{"compound": "Ni3Sn", "space_group": "P63/mmc", "system": "(0001) surface, 8.4 Å film", "method": "DFT (PBE)", "vacuum work function [eV]": 4.52}
{"compound": "defect chalcopyrite ZnIn2Se4", "method": "DFT (PBE)", "atomic volume [Å^3/atom]": 28.4, "lab value": "volume = 26.60 Å³/atom (diffraction)"}
{"compound": "Hf4AuCu", "space_group": "#12", "system": "(100) slab, 5.7 Å thick layer", "method": "DFT (PBE)", "calculated VBM–CBM gap [eV]": 0.00}
{"compound": "AgAl6", "space_group": "#12", "system": "(100) slab, 4.3 Å thick layer", "method": "DFT (PBEsol)", "density of states N(E) averaged over approximately EF ± 0.2 eV [states/eV per atom]": 0.522}
{"compound": "WTe2", "space_group": "#160", "system": "nanosheet, 3 ML", "method": "DFT (LDA)", "remark": "doubtful", "ionisation energy [eV]": 4.81}
{"compound": "w-BN", "space_group": "P63mc", "system": "(10-10) surface, 4.4 Å film", "method": "PET-OMat-S (machine-learned potential)", "E_surf [J/m^2]": -0.38}
{"compound": "TiIrO4", "space_group": "#65", "system": "(010) slab, 9.7 Å thick layer", "method": "DFT (PBEsol)", "E_surf [J/m^2]": 1.01}
{"compound": "Ge7C", "space_group": "#215", "system": "neutral v_C, supercell of 32 atoms", "method": "DFT (PBE)", "density of states N(E) averaged over approximately EF ± 0.4 eV [states/eV per atom]": 0.300}
{"compound": "CaFI", "space_group": "#194", "method": "HSE06@PBE", "calculated smallest direct gap [eV]": 4.803}
{"compound": "ordered Ga0.5Al0.5N", "space_group": "#156", "system": "neutral Al_Ga, +0.5% biaxial strain in the (0001) plane, 36-atom supercell", "method": "DFT (PBEsol)", "average nearest-neighbor outward relaxation at the defect site [angstrom]": -0.045, "maximum change in position of a host atom [angstrom]": 0.051}
{"compound": "ilmenite-type LiNbO3", "system": "(0001) slab, 4.7 Å thick layer", "method": "MACE-MPA-0 (machine-learned potential)", "E_surf [J/m^2]": 0.36}
{"compound": "GeSi15", "space_group": "Cm", "system": "Al substituting for Si (site 3 of 15), 1 in 45", "method": "DFT (PBEsol)", "remark": "doubtful", "substitution energy E_sub [eV]": 0.62}